Within hybrid DFT (HSE06), PbBi4Mg2Ti3O15 [P1] is found to have a calculated Eg^dir of 3.94 eV, a calculated band gap with SOC of 3.14 eV, a ρ_calc of 7.14 g/cm^3 and a signed distance to the hull of all other phases (positive above) of 18 meV atom⁻¹.
Within hybrid DFT (HSE06), Co4Ga2O9 [P-3c1] is found to have a calculated Eg^dir of 3.60 eV and a calculated band gap with SOC of 3.59 eV.
MoO3 [R3] was studied in hybrid DFT (HSE06), where its calculated Eg^dir equals 3.42 eV. In the lab, MoO3 (orthorhombic alpha-MoO3, Pnma) shows a smallest direct gap of 3.2 eV (nanostructure, diffuse reflectance spectroscopy).
Within DFT (r2SCAN), h-MgO [P63/mmc] is found to have a calculated Eg^dir of 4.09 eV. Experimentally, MgO (Fm-3m) has a band gap of 7.77 eV.